Simulation summary

crystal, symmetry, system, theory, remark, result, lab value
Ti5AuIn4, "P4/mmm, No. 123", "neutral In-on-Ti antisite defect (In_Ti) (site 2 of 3), 40-atom cell", r2SCAN meta-GGA, -, D(E) averaged from about 0.4 eV below to about 0.4 eV above EF 0.793 states/eV per atom, -
Zr5AlPb2, "I4/mcm, No. 140", "(101)-oriented surface, 12.3 Å film", HSEsol, -, D(E) averaged from about 0.2 eV below to about 0.2 eV above EF 0.705 states/eV per atom, -
Ga4Al3As7, "Imm2, No. 44", "neutral native Al interstitial (Al_i), 28-atom cell", DFT-LDA, doubtful, total spin magnetic moment of the cell 0.308 μ_B; maximum site-projected spin moment 0.127 μ_B, -
Ge11SiC4, "Pm, No. 6", "neutral native Si interstitial (Si_i), 48-atom cell, from the pure elements", rMS-RPBEl, doubtful: it includes the strain energy of another functional's geometry, formation energy E_f 2.92 eV, -
rock-salt GaP, Fm-3m, -, r2SCAN meta-GGA, -, cell volume per atom 16.7 A^3/atom, GaP (F-43m): volume 20.24 Å³/atom (diffraction)
ZrTa2Ir2Ga2, R-3m, -, HSE06 hybrid DFT, -, D(E) averaged from about 0.4 eV below to about 0.4 eV above EF 0.228 states/eV per atom, -
HgZn3Se2Te2, "P3m1, No. 156", "In substitutional on Zn (In_Zn) (next to 4 Se), 1 in 12", DFT (PBEsol), "doubtful: the moment doesn't fit the electron count, so bands are partly filled on this k-mesh", total spin magnetic moment of the cell 0.556 μ_B; maximum site-projected spin moment 0.115 μ_B, -
wurtzite indium arsenide, -, -, SCAN, -, computed highest occupied to lowest unoccupied eigenvalue gap 0.000 eV, -
LaCu3Ge2, "P63/mmc, No. 194", "(10-10)-oriented surface, 7.1 Å film", DFT (PBEsol), -, D(E) averaged from about 0.2 eV below to about 0.2 eV above EF 0.601 states/eV per atom, -
CsRb2MgBr5, Immm, "Ba substituting for Rb, 1 in 8", DFT-LDA, doubtful: it includes the strain energy of another functional's geometry, substitution energy E_sub 0.40 eV, -
InGaN2, "Cc, No. 9", "neutral In vacancy (V_In) (site 1 of 2), 32-atom cell, from the pure elements", DFT-LDA, doubtful: it includes the strain energy of another functional's geometry, formation energy E_f 6.56 eV, -
TaTi2SiC4, "P3m1, No. 156", "(11-20)-oriented surface, 4.9 Å film", AM05, -, computed band gap Eg 0.00 eV, -
Pd2AuAl, "P4/mmm, No. 123", "Cd substitutional on Pd (Cd_Pd), 1 in 16", r2SCAN meta-GGA, -, D(E) averaged from about 0.4 eV below to about 0.4 eV above EF 0.305 states/eV per atom, -
BaCaAu2, "P4/mmm, No. 123", "Sr substitutional on Ba (Sr_Ba), 1 in 8", HSE06 hybrid DFT, -, D(E) averaged from about 0.4 eV below to about 0.4 eV above EF 0.574 states/eV per atom, -
CoNi2InSb, P-6m2, "Cd substituting for In, 1 in 6", HSE06 hybrid DFT, doubtful: it includes the strain energy of another functional's geometry, substitution energy E_sub 0.76 eV, -
KNa2LaCl6, R3, "Mg substituting for Na (site 1 of 2), 1 in 6", PET-OMat-S (machine-learned potential), -, substitution energy E_sub 1.44 eV, -
HfNb2Si2, -, "slab cut parallel to the (100) plane, about 10 Å thick (on the ordered crystal's own axes), with Zr for the outermost Nb", DFT (PBEsol), -, mean nearest-neighbour (NN) spacing 2.559 Å; thickness t measured between outermost atomic centres 9.152 Å; nearest-neighbour distance from a substitution site to the rest of the slab 2.674 Å, -
Ag, Im-3m, -, r²SCAN-L, -, computed band gap Eg 0.00 eV, "Ag (phase not stated): band gap 0 eV (a metal, no gap)"
L10 FeNi, "P4/mmm, No. 123", "(110)-oriented surface, 8.7 Å film", DFT (PBEsol), -, mean nearest-neighbour (NN) spacing 2.440 Å; slab thickness between the outermost nuclei 6.960 Å; minimum interatomic distance 2.423 Å, -
FePtNi2, "I4/mmm, No. 139", "(100)-oriented surface, 3.6 Å film", BEEF-vdW, -, net spin moment 1.22 μ_B/atom, -
Y3PBi2, "P-3m1, No. 164", "(10-10)-oriented surface, 14.6 Å film", r2SCAN meta-GGA, -, work function Φ 3.37 eV, -
LaAg2Sn2, "P4/nmm, No. 129", -, DFT (PBEsol), -, formation enthalpy -0.47 eV/atom, -
CaZnSn, "P63mc, No. 186", "(10-10)-oriented surface, 16.0 Å film", r2SCAN meta-GGA, -, work function Φ 4.22 eV, -
chalcopyrite CdGeP2, I-42d, "Si substituting for P, 25% Si", HSE06 hybrid DFT, -, computed largest energy gap near the Fermi level 0.761 eV; computed highest occupied to lowest unoccupied eigenvalue gap 0.000 eV, undoped CdGeP2 (I-42d): band gap 1.8 eV